First-principles data

Ca$_2$AsCl in P3m1, #156 / PBEsol / calculated VBM–CBM gap: 1.7 eV
Bi$_2$Te$_3$, sheet / PBE (remark: without LO-TO splitting) / ω$_{max}$(Γ): 141 cm-1
WV2MoO10, sheet / PBE / E$_{vac}$ − E$_{CBM}$: 5.4 eV
Cu3Au-type HfRh$_3$, P = 4 GPa / SCAN / V/N: 14 A^3/atom [experiment: HfRh3 (Pm-3m) at ambient pressure: volume = 14.96 Å³/atom (diffraction)]